Computed values

Hf2Zr2MoC5 (R3m), neutral Zr vacancy (site 2 of 2), 30-atom cell, from the pure elements; r²SCAN; formation enthalpy: 9.34 eV
X2-Y2SiO5 (C2/c); r²SCAN; E$_f$: -3.71 eV atom⁻¹; vs experiment: formation enthalpy = -2868 kJ/mol, or -3.716 eV/atom (high-temperature drop solution calorimetry)
Ti5Co3Al2 (P4/mmm), (101) surface, 11.3 Å film; BEEF-vdW (remark: doubtful: it includes the strain energy of another functional's geometry); surface energy γ: 2.24 J/m^2
c-zirconium(IV) nitride, Ni incorporated on the Zr sublattice (Ni$_{\mathrm{Zr}}$), 1 out of 12; r²SCAN (remark: doubtful); total magnetization of the cell: 1.132 μB; maximum site-projected spin moment: 1.005 μB
tetragonal CuAgCo$_2$ (I4/mmm); vdW-DF (remark: doubtful: it includes the strain energy of another functional's geometry); E$_f$: 0.39 eV atom⁻¹
monoclinic Cd$_2$Mg$_2$S$_3$Se (Cm); PET-OMat-S (machine-learned potential); compression modulus: 51 GPa
orthorhombic Hf$_4$ZnMgO$_{10}$ (Amm2); PBE0@PBE; computed energy band gap: 6.94 eV
hexagonal Ga$_4$Co$_2$Zr$_3$ (P$\bar{6}$), neutral Ga antisite on the Co site (Ga$_{\mathrm{Co}}$) (next to 3 Ga and 6 Zr), 27-atom simulation cell, with respect to the elemental phases; r²SCAN (remark: doubtful: a missing or small moment may come from starting with too little spin, or none); formation enthalpy: -0.47 eV
Zr8Al4CN3 (P-3m1), Pb substituting for Al (site 2 of 2), 1 in 12; r²SCAN+SOC (remark: doubtful: it includes the strain energy of another functional's geometry); substitution energy E$_{sub}$: 0.30 eV
orthorhombic InBi$_2$SbTe$_6$ (Imm2), (010) face, 12.7 Å thick film; BEEF-vdW (remark: doubtful: the cells may differ in a second way, such as a distortion that only some of them made, so their differences needn't come from the stated change); vacuum work function: 4.53 eV
tetragonal Bi$_2$Ti (I4/mcm), (101) face, 11.2 Å thick film; GGA-PBEsol; mean density of states in a window of roughly ±0.2 eV centred on E$_F$: 0.724 states/eV per atom
tetragonal HfNi$_2$Ge$_2$ (I4/mmm), (100) face, 7.6 Å thick film; r²SCAN+rVV10; surface energy γ: 2.24 J/m^2
rhombohedral GeSi$_7$ (R$\bar{3}$m), Sb incorporated on the Ge sublattice (Sb$_{\mathrm{Ge}}$), +0.8% (0001) biaxial strain ({111} of the parent cubic lattice), 1 out of 4 replaced; revTPSS; mean density of states in a window of roughly ±0.4 eV centred on E$_F$: 0.443 states/eV per atom
monoclinic Sc$_8$P$_3$S$_4$ (C2/m), neutral Sc monovacancy (V$_{\mathrm{Sc}}$) (next to 1 P and 4 S), 30-atom simulation cell, with respect to the elemental phases; HSE (remark: doubtful: it includes the strain energy of another functional's geometry); formation enthalpy: 1.86 eV
AgInHfS3 (Cmcm), (110) surface, 7.0 Å film; GGA-PBEsol; computed energy band gap: 0.69 eV
tetragonal Ga$_4$Pt$_4$Ca$_3$ (I$\bar{4}$2m), Al incorporated on the Ga sublattice (Al$_{\mathrm{Ga}}$), 1 out of 12; r²SCAN; mean density of states in a window of roughly ±0.4 eV centred on E$_F$: 0.305 states/eV per atom